Computed values

* (001)-oriented K2NiF4-type dibarium stannate surface, d_slab = 6.6 Å: GGA-PBEsol VBM depth below vacuum 3.67 eV
* Br1 Cl2 Fe2 I5 Mg2, isolated sheet: LAK VBM depth below vacuum 5.35 eV
* wurtzite InN (space group P63mc), (10-10) surface, 12.3 Å film: r²SCAN+rVV10 VBM depth below vacuum 5.28 eV
* Si2CGe (space group P3m1), (11-20) surface, 3.4 Å film: MS2 VBM depth below vacuum 4.59 eV
* (010)-oriented Cd2 Hg1 S2 Se1 surface (space group Cm), d_slab = 8.3 Å: HSE06@PBE VBM depth below vacuum 6.36 eV
* (010)-oriented As2 Ba1 Ga2 surface (space group P2₁/c), d_slab = 19.7 Å: PBE+D3(BJ) VBM depth below vacuum 3.51 eV
* (112̄0)-oriented C2 K2 Pt1 surface (space group P3̄m1), d_slab = 12.7 Å: r²SCAN VBM depth below vacuum 2.45 eV
* (112̄0)-oriented In1 N2 Sc1 surface (space group R3̄m), d_slab = 9.8 Å: GGA-PBEsol VBM depth below vacuum 4.28 eV
* Bi1 S1 Sb1 Te2 (space group R3m), isolated sheet, N = 3 layers: r²SCAN+D4 (remark: doubtful) VBM depth below vacuum 4.06 eV
* 3R-tungsten(IV) sulfide (space group R3m), isolated sheet, N = 3 layers: r²SCAN+rVV10 (remark: doubtful) VBM depth below vacuum 5.34 eV [lab value: WS2 (R3m): ionisation energy = 5.74 eV (film, 1 layer)]
* lautite (CuAsS) (space group Pnma), (010)-oriented surface, d_slab = 5.6 Å: r²SCAN VBM depth below vacuum 5.07 eV
* (010)-oriented Al3 N4 Sc1 surface (space group Cm), d_slab = 4.8 Å: GGA-PBEsol VBM depth below vacuum 4.85 eV